Within r2SCAN, the (100) surface of Cu3SbSe3 (Pnma) is found to have a specific surface energy of 0.2 J/m².
Experimentally, Ni3B (Pnma) has a volume of 9.48 Å³/atom (293 K, diffraction). Ni3B (Pnma, no. 62) was studied in LDA, where its cell volume per atom equals 9 Å³ per atom.
Li2BaAu3(21-31) (P6/mmm, no. 191) was studied in r2SCAN+rVV10, where its electron work function equals 2.9 eV.
Measurements on SnS (Pnma) find a volume of 24.31 Å³/atom (diffraction). β-SnS (Cmcm, no. 63) was studied in r2SCAN+rVV10, where its cell volume per atom equals 24 Å³ per atom.
Within r2SCAN, Sm2Co5Ga2(0001) (R-3m, no. 166) (spin-unpolarized) is found to have a specific surface energy of 1.9 J/m².
Within r2SCAN, Pt29Sb3 (Pm-3m, no. 221) (spin-unpolarized) is found to have a crystallographic density Dx of 19.85 g/cm^3, a cohesive energy of the solid of 5.45 eV/atom and a total density of states (TDOS) at EF of 1.312 per eV per atom.
The (111) surface of Ba2Ag2HfSe5 (C2/m) was studied in the study of adsorption in HSE06+D4 (starting from r2SCAN+rVV10's structures), where its CO adsorption energy (HSE06+D4) equals -0.88 eV.
Within r2SCAN, Ba2Sr(AsO4)2(01-18) (R-3m, no. 166) is found to have a specific surface energy of 0.7 J/m².
RuO2 (P42/mnm) was studied in r2SCAN, where its average surface energy of the equilibrium crystal shape equals 1.411 J/m², its percentage of total facet area from the dominant form in the equilibrium morphology equals 55 %, its flatness of the equilibrium crystal shape equals 1, its equilibrium crystal shape (ECS) elongation equals 1.19, its sphericity (Wulff construction) equals 0.89 and its energy of formation of a 5 nm nanocrystal equals -1.069 eV/atom.
Within r2SCAN, Zr8C2O(001) (C2/m, no. 12) is found to have a r²SCAN adsorption energy of H of -1.57 eV.
Within r2SCAN, PtGe4 (Ccce, no. 68) is found to have an elastic shear modulus of 58 GPa and a Young's modulus of elasticity of 145 GPa.
Sc7Hf28PN35 (R3, no. 146) (spin-unpolarized) was studied in r2SCAN, where its heat of formation equals -1.9 eV/atom.
La9As5O5 (P4/n) was studied in r2SCAN+rVV10, where its elastic shear modulus equals 31 GPa and its Young's modulus of elasticity equals 82 GPa.
Within HSE06, LiBiMgO4 (Imma) is found to have a calculated direct band gap of 2.30 eV.
Rb7Na4AgCe4F24 (P1, no. 1) was studied in r2SCAN+U, where its crystallographic density Dx equals 4.11 g/cm^3 and its formation energy ΔEcp relative to the most competing phases equals 69 meV per atom.
Co8Pt(110) (Cmcm, no. 63) was studied in r2SCAN+rVV10, where its specific surface energy equals 2.5 J/m².